First-principles data

| Formula | Symmetry | System | measured | Method | Remark | Result |
|---|---|---|---|---|---|---|
| B2 NiAl | Pm-3m | -0.5% biaxial strain in the (001) plane | - | MEAM (force field) | - | lowest ω_opt(Γ) (< 0 if imaginary) 307.1 cm^-1 |
| Fe2PtNi5 | Pmmm | -3% biaxial strain in the (001) plane | - | PBE | - | mean atomic volume 11.5 Å3/atom |
| GeSSeSn | - | two-dimensional crystal | - | GLLB-SC | - | theoretical minimum direct energy gap 1.699 eV |
| Ge7Si | Pmn2_1 | - | - | GFN1-xTB (tight binding) | - | mean atomic volume 24.0 Å3/atom |
| S5SeW3 | Cm | biaxial ε∥ = +1%, (001) plane | - | PBE+D3(BJ) | doubtful | static dielectric constant 12.2 |
| 8H-ZnS | P63mc | +1.5% uniaxial strain along [0001] | - | PBE | - | strain energy 1.608 meV atom⁻¹; axial stress under uniaxial loading (tensile positive) 1.703 GPa |
| Al3PAs2 | P3m1 | - | - | HSE06@PBE | - | theoretical band gap 2.06 eV |
| Co6Ge6Ti | P6/mmm | +2% equibiaxial strain in (11-20), other strain components zero | - | LDA | - | electronic DOS in a window of about ±0.4 eV centered on the Fermi energy 0.885 states/eV per atom |
| Ge4MoTi3 | R3 | - | - | MACE-MPA-0 (machine-learned potential) | - | mean atomic volume 16.0 Å3/atom |
| N5Nb4Ta | P-6m2 | +1.5% equibiaxial strain in (0001), other strain components zero | - | PET-OMat-S (machine-learned potential) | - | strain energy 11.50 meV atom⁻¹; mean biaxial stress (tension positive) 10.69 GPa |
| α′-CoFe | - | 3 GPa | CoFe (Pm-3m) at ambient pressure: saturation moment per atom = 2.42 μB (ordered alloy) | LDA | - | magnetization M 2.12 μ_B/atom |
| ZnCu2SnO4 | P4mm | - | - | vdW-DF-C09 | - | mean atomic volume 12.6 Å3/atom |
| Ge4NiPt3Ti4 | R3m | - | - | SCAN | - | harmonic average of the effective mass of holes over crystal directions 0.752 m_e |
| MnFeP | P4/nmm | - | - | PET-OMat-S (machine-learned potential) | - | elastic stiffness constant C44 83.46 GPa; maximum zone-centre phonon frequency ω_max of the modelled cell 437.8 cm^-1 |
| InGa2AlO6 | R3 | +0.5% biaxial strain in the (0001) plane | - | PBE | - | lattice parameter a 5.158 Å; unit-cell parameter c 13.77 Å; density ρ 5.923 g/cm3; mean NN distance 1.961 Å; shortest Al–X distance (X in the first shell) 1.939 Å; longest Al–neighbour distance in the first coordination sphere 1.966 Å |
| In2NP | R3m | - | - | PBE | - | lattice parameter a 3.880 Å; unit-cell parameter c 38.56 Å; density ρ 5.441 g/cm3; mean NN distance 2.315 Å; shortest N–X distance (X in the first shell) 2.185 Å; longest N–neighbour distance in the first coordination sphere 2.320 Å |
| Li2La2Ti3O10 | I4/mmm | - | - | PET-OMAD-S+D3(BJ) (machine-learned potential) | - | mean atomic volume 11.1 Å3/atom |
| wurtzite ZnSe | P63mc | - | - | PBEsol | - | lowest ω_opt(Γ) (< 0 if imaginary) 53.22 cm^-1 |
| rhombohedral GeTe | - | 1.5 GPa | GeTe (Fm-3m) at ambient pressure: volume = 27.16 Å³/atom (diffraction) | LDA | - | mean atomic volume 25.3 Å3/atom |
| SnZnO2 | P4mm | - | - | mBJ | - | effective mass of electrons 0.58 m_e |
| AsIn2Sb | P-4m2 | in the unit cell of In2PSb | - | PBE | - | mean NN distance 2.697 Å; ⟨d⟩ from the As site to its 4 NNs 2.667 Å |
| BaO6Ru2Sr | Imm2 | biaxial ε∥ = +2%, (001) plane | - | SevenNet-l3i5 (machine-learned potential) | - | mean atomic volume 13.3 Å3/atom |
| Hf4SnZr3 | Pmm2 | uniaxial [010] strain of -1.5%, laterally clamped | - | PBEsol | - | mean NN distance 3.051 Å; shortest Hf–X distance (X in the first shell) 3.022 Å; longest Hf–neighbour distance in the first coordination sphere 3.192 Å |
| Ga2InO6Sc | P-3m1 | - | - | PBE | - | elastic-constant Debye temperature TD 542.4 K |
| D019 GaTi3 | P6_3/mmc | - | - | WC | doubtful | electronic DOS in a window of about ±0.2 eV centered on the Fermi energy 0.775 states/eV per atom |
| Ge3Ni8Si | Imm2 | 12 GPa | - | PBE | - | electronic DOS in a window of about ±0.4 eV centered on the Fermi energy 0.499 states/eV per atom |
| alpha-MnS | Fm-3m | at 12 GPa | MnS (rock salt, Fm-3m) at ambient pressure: highest zone-centre phonon = 185 cm⁻¹ (infrared reflectance) | revPBE | not the ground state; without LO-TO splitting | ω_max(Γ) 287 cm^-1 |
| N2OZr2 | P2_1/m | biaxial ε∥ = -3%, (001) plane | - | PBE | - | strain energy 29.42 meV atom⁻¹; mean biaxial stress (tension positive) -12.20 GPa |
| Zn2SSe | P3m1 | -1% biaxial strain in the (0001) plane | - | LDA | - | mean atomic volume 20.3 Å3/atom |
| O6Sr2TiZr | Fm-3m | - | - | PBEsol | - | mean atomic volume 12.9 Å3/atom |
| CdTe2Zn | R3m | in the unit cell of HgZnTe2 | - | RPBE | - | theoretical minimum direct energy gap 0.750 eV |
| Ca2PtZn | Amm2 | +1.6% uniaxial strain along [010] | - | PBE | - | electronic DOS in a window of about ±0.2 eV centered on the Fermi energy 0.564 states/eV per atom; mean magnitude of the group velocity on the Fermi surface 4.901 10⁵ m/s; strain energy 0.491 meV atom⁻¹; axial stress under uniaxial loading (tensile positive) 0.597 GPa |